DFT results

At the r2SCAN level, V8Au (I4/mmm) (+1% biaxial strain parallel to (001)) shows a volume of 13.8 Å³/atom.

According to PBEsol, Zr2CO (R3m) has a volume of 12.5 Å³/atom.

As measured, AlSb (F-43m) has a volume of 28.86 Å³/atom (diffraction). According to LDA, AlSb (aluminum antimonide) (P4_2/mnm) has a volume of 30.3 Å³/atom.

As measured, KBiS2 (R-3m) at ambient pressure has a volume of 27.18 Å³/atom (293 K, diffraction). According to MACE-MPA-0 (machine-learned potential), KBiS2 (R3m) (at 3 GPa) has a volume of 26.4 Å³/atom.

In experiments on unstrained TiCo2 (Fd-3m), the volume is 12.55 Å³/atom (diffraction). According to HSE12, C15 TiCo2 (+1% biaxial strain parallel to (110)) has a volume of 11.7 Å³/atom.

According to r²SCAN+rVV10, Ti3TaSe6Te2 (P2/m) has a volume of 23.4 Å³/atom.

At the r2SCAN level, RbZnSb (P-6m2) shows a volume of 33.8 Å³/atom.

Experiment gives GeS2 (I-42d) a volume of 22.88 Å³/atom (diffraction). According to PET-MAD-S 1.6 (machine-learned potential), GeS2 (germanium(IV) sulfide) (Pna2_1) has a volume of 24.0 Å³/atom.

At the r²SCAN-L level, NbZrTa2Ge2 (I4mm) shows a volume of 18.1 Å³/atom.

According to HSE06+D3(BJ), AlSeAt (C2/m) has a volume of 31.0 Å³/atom.

At the LDA level, TaPt (Pmma) shows a volume of 15.6 Å³/atom.

According to PET-OMat-S (machine-learned potential), LaNiO2 (P4/mmm) has a volume of 13.4 Å³/atom.

At the r2SCAN level, FeRhCoSi (F-43m) (uniaxial [001] strain of -2%) shows a volume of 12.1 Å³/atom.

According to PBEsol, LaRu2Ga3 (P6/mmm) has a volume of 17.5 Å³/atom.

At the PET-OMAD-S (machine-learned potential) level, ordered Cd0.25Hg0.75S0.25Te0.75 (Amm2) (+0.8% biaxial strain parallel to (001)) shows a volume of 32.1 Å³/atom.

In the lab, unstrained CuAl (C2/m) shows a volume of 14.03 Å³/atom (diffraction). According to EAM (force field), CuAl (Pm-3m) (+0.8% biaxial strain in the (001) plane) has a volume of 11.6 Å³/atom.